First-principles data

formula	symmetry	measured	functional	remark	atomic volume [Å3/atom]
orthorhombic GeS2	Fdd2	volume = 24.82 Å³/atom (diffraction)	RPBE	it relaxed far from the starting structure	31.8
orthorhombic NiLa	Cmcm	-	vdW-DF-cx	-	21.8